Simulation summary

When CsCl-type RuAl (in the unit cell of RuGa) is calculated with GGA-PBEsol, the density of electronic states g(E) within roughly 0.2 eV on either side of the Fermi level is 0.851 states/eV per atom and the mean magnitude of the group velocity on the Fermi surface is 5.245 10⁵ m/s.

When WGeSi (space group I4mm, tetragonal) (biaxially strained by +0.75% in the (100) plane) is calculated with GGA-PBE, the theoretical band gap is 0.0 eV.

When Ti2TaNbRu4 (space group P4/mmm, tetragonal) (biaxially strained by +1.6% in the (001) plane) is calculated with GGA-PBEsol (remark: doubtful), the density of electronic states g(E) within roughly 0.2 eV on either side of the Fermi level is 0.799 states/eV per atom and the E_strained − E_unstrained is 6.441 meV atom⁻¹.

We ran DFT-LDA on Mg2Bi (space group P6/mmm, hexagonal) (remark: doubtful) and found that its lowest optical phonon frequency at Γ (imaginary shown as negative) is 67.03 cm^-1.

We ran BLYP on HfZrSi2O8 (space group Pmm2, orthorhombic) (in the unit cell of HfZrTi2O8) and found that its theoretical band gap is 1.2 eV.

We ran GGA-PBE on Pt and found that its density of electronic states g(E) within roughly 0.2 eV on either side of the Fermi level is 1.883 states/eV per atom, its mean magnitude of the group velocity on the Fermi surface is 4.075 10⁵ m/s, its Voigt–Reuss–Hill shear modulus is 56.32 GPa, its Young's modulus E in the Hill approximation is 157.3 GPa, its stiffness matrix element C12 is 223.0 GPa and its stiffness matrix element C44 is 65.50 GPa. Measurements on Pt (Fm-3m) find a shear modulus of 64.1 GPa, a Young's modulus of 173 GPa (fcc), a C12 of 251 GPa (fcc) and a C44 of 76.5 GPa (single crystal, 300 K).

We ran GGA-PBE on VW (space group R-3m, rhombohedral) and found that its V/N is 15 Å^3/atom.

We ran r2SCAN meta-GGA on CdPbSi2O7 (space group C2, monoclinic) and found that its theoretical band gap is 1.4 eV.

We ran CHGNet 0.3.0 (machine-learned potential) on zinc-blende BP and found that its V/N is 12 Å^3/atom. In the lab, it shows a volume of 11.77 Å³/atom (diffraction).

We ran SevenNet-0 (machine-learned potential) on Al2AsSb (space group R3m, rhombohedral) (ε = +3% along [11-20], all other strain components zero) (remark: without LO-TO splitting) and found that its highest phonon wavenumber at q = 0 (without LO–TO splitting) is 300 cm^-1.

We ran PBE+U on KMnGeO4 (space group P21, monoclinic) and found that its maximum site-projected spin moment is 3.780 μ_B.

When GeSc2Se2Te2 (space group Imm2) (-1% biaxial strain in the (001) plane) is calculated with DFT-LDA, the strain along the (001) plane normal is 0.223 %.

We ran GGA-PBE on LaYLu2O6 (space group Pm, monoclinic) (+1% [100] uniaxial strain) and found that its orientationally averaged effective hole mass (harmonic average) is 1.106 m_0, its E_strained − E_unstrained is 0.440 meV atom⁻¹ and its uniaxial stress (tension positive) is 1.156 GPa.

When La3Si2N3O4 (space group Immm) (+0.75% biaxial strain in the (001) plane) is calculated with GGA-PBE, the orientationally averaged effective hole mass (harmonic average) is 0.958 m_0, the E_strained − E_unstrained is 1.329 meV atom⁻¹ and the avg. in-plane stress (+ = tension) is 2.356 GPa.

We ran PET-MAD-S 1.6 (machine-learned potential) on ZrTiSi4 (space group Amm2) (+2% biaxial strain in the (001) plane) and found that its V/N is 16 Å^3/atom.

We ran r2SCAN meta-GGA on Ga5AlP6 (space group C222, orthorhombic) (+2.4% (001) biaxial strain, out-of-plane dimension fixed) and found that its lowest optical phonon frequency at Γ (imaginary shown as negative) is 103.8 cm^-1, its mean electronic dielectric constant ε∞ is 9.271 and its isotropically averaged refractive index n(λ → ∞) is 3.045.